DFT results

Within PBE, AlB2-type hafnium diboride is found to have a mean atomic volume of 9.9 Å³/atom. When it is measured, the volume is 9.90 Å³/atom (diffraction). hafnium titanate (space group Pc) (-1.6% biaxial strain parallel to (001)) was studied in PBEsol, where its calculated VBM–CBM gap equals 3.01 eV. In the lab, HfTiO4 (orthorhombic, Pbcn) shows an optical gap of 3.42 eV (film, as deposited, indirect allowed transition, XPS Hf:Ti 0.48:0.52, optical absorption).